Computed values

When the (010) surface of CrTiHfN3 (Imm2) (4.3 Å film) is calculated with HSE03, the largest on-site spin moment is 3.423 μB.

When Fe replacing Mo in molybdenite (molybdenum disulfide) (P6<sub>3</sub>/mmc, hexagonal) (1/8 substitution) is calculated with LDA, the largest on-site spin moment is 1.658 μB.

We ran LDA on a neutral Ga-site vacancy (next to 1 As and 3 P) in ordered Ga<sub>0.6</sub>Al<sub>0.4</sub>P<sub>0.8</sub>As<sub>0.2</sub> (Imm2, orthorhombic) (30-site supercell) and found that its largest on-site spin moment is 0.116 μB.

When manganese sulfide (MnS) (I-4m2, tetragonal) is calculated with LDA, the largest on-site spin moment is 4.388 μB. Experiment gives MnS (Fm-3m) an ordered moment of 4.54 μB (powder, for Mn, 4.2 K, neutron diffraction).

We ran LDA on O3-type sodium chromium disulfide and found that its largest on-site spin moment is 2.874 μB. Experimentally, it has an ordered moment of 2.48 μB (for Cr, powder neutron diffraction).

When beta-manganese pyrovanadate is calculated with RPBE (remark: not the ground state), the largest on-site spin moment is 4.301 μB. When Mn2V2O7 (alpha, triclinic, P-1) is measured, the ordered moment is 5.19 μB (single crystal, for Mn, 4 K, single-crystal neutron diffraction refinement).

When K2MgNiF6 (P4/mmm) is calculated with PBEsol, the largest on-site spin moment is 1.716 μB and the energy of mixing ΔE<sub>mix</sub> (reference states: KNiF<sub>3</sub> and KMgF<sub>3</sub>, both in space group Pm-3m) is -5.912 meV/atom.

We ran HSE06 on a sheet of MgP2TiS6 (C2) (1 layer) (remark: not the ground state) and found that its largest on-site spin moment is 1.356 μB.

When a neutral Ga-site vacancy (site 1 of 5) in Ga<sub>5</sub>AlSb<sub>6</sub> (P3m1, trigonal) (36-site supercell) is calculated with LDA, the largest on-site spin moment is 0.199 μB.

We ran PBEsol on cobalt ferrite (CoFe<sub>2</sub>O<sub>4</sub>) (Fd-3m, cubic) and found that its largest on-site spin moment is 2.193 μB.

We ran r2SCAN on VCr2AlO6 (R3) (remark: not the ground state) and found that its largest on-site spin moment is 2.475 μB.

We ran PBE on a neutral Na-site vacancy in Na<sub>3</sub>H<sub>6</sub>VO<sub>7</sub> (R3, rhombohedral) (34-site supercell) and found that its largest on-site spin moment is 0.212 μB.

We ran PBEsol on a neutral Cl-site vacancy in potassium chloride (KCl) (32-site supercell) and found that its largest on-site spin moment is 0.128 μB.

When Mn<sub>2</sub>SnMoO<sub>7</sub> (Cm, monoclinic) is calculated with LDA, the largest on-site spin moment is 4.193 μB.

We ran r2SCAN on Sb replacing Se (site 3 of 5) in a sheet of Sn<sub>3</sub>SSe<sub>5</sub> (1/15 substitution) and found that its largest on-site spin moment is 0.180 μB.

We ran PBEsol on a neutral Se-on-Pb antisite in rock-salt lead selenide (32-site supercell) and found that its largest on-site spin moment is 0.000 μB.

When EuAgAs (P6<sub>3</sub>/mmc, hexagonal) is calculated with SCAN, the largest on-site spin moment is 6.639 μB.

When AuH<sub>4</sub>CoO<sub>4</sub> (P-1, triclinic) is calculated with rVV10, the largest on-site spin moment is 1.415 μB.

We ran PBE on a neutral Hg-site vacancy in CdHgZnTe<sub>3</sub> (P3m1, trigonal) (24-site supercell) and found that its largest on-site spin moment is 0.000 μB.

When HfO6RuSr2 (I4/m) is calculated with PBEsol, the largest on-site spin moment is 1.381 μB.

We ran optB88-vdW on Ca<sub>2</sub>FeO<sub>3</sub>Cl (P4/nmm, tetragonal) and found that its largest on-site spin moment is 3.469 μB. As measured, Ca2FeO3Cl (P4/nmm) has an ordered moment of 3.89 μB (for Fe, at 4 K, by neutron diffraction, on a powder).

When terbium monotelluride (TbTe) (Fm-3m, cubic) is calculated with PBEsol, the largest on-site spin moment is 5.501 μB.

When CuAl2O4 (Fd-3m) is calculated with r2SCAN, the largest on-site spin moment is 0.667 μB.

We ran PBEsol on S replacing Cl in CsHClF (Ima2, orthorhombic) (1/8 substitution) (remark: doubtful) and found that its largest on-site spin moment is 0.242 μB.

We ran PBEsol on a neutral Al-site vacancy (site 4 of 4) in GaAl<sub>2</sub>N<sub>3</sub> (P3m1, trigonal) (48-site supercell) and found that its largest on-site spin moment is 0.458 μB.

When the Mn<sub>2</sub>CoNi (1 1 0) surface (P4/mmm, tetragonal) (4.0 Å slab) is calculated with PBEsol, the largest on-site spin moment is 3.178 μB.

We ran PBEsol on a neutral B vacancy (site 3 of 3) in Al2B3N5 (R3m) (40-atom cell) and found that its largest on-site spin moment is 0.226 μB.

When a neutral Si-site vacancy (site 2 of 3) in ordered Ge<sub>1.5</sub>Si<sub>1.5</sub>N<sub>4</sub> (Pm, monoclinic) (28-site supercell) is calculated with PBEsol, the largest on-site spin moment is 0.697 μB.

When a neutral Mg-site vacancy (site 3 of 3) in Mg<sub>5</sub>Zn<sub>2</sub>O<sub>7</sub> (C2/m, monoclinic) (42-site supercell) is calculated with PBE+D4, the largest on-site spin moment is 0.236 μB.

When an ultrathin sheet of CdMnCl<sub>4</sub> (C2/m, monoclinic) (2 monolayers) is calculated with LDA+U, the largest on-site spin moment is 4.573 μB.

When a neutral P-on-Al antisite (next to 4 P) in GaAl<sub>5</sub>AsP<sub>5</sub> (Pmm2, orthorhombic) (24-site supercell) is calculated with r2SCAN, the largest on-site spin moment is 0.009 μB.

When Ba<sub>3</sub>EuO<sub>4</sub> (Pm-3m, cubic) is calculated with HSE06, the largest on-site spin moment is 6.854 μB.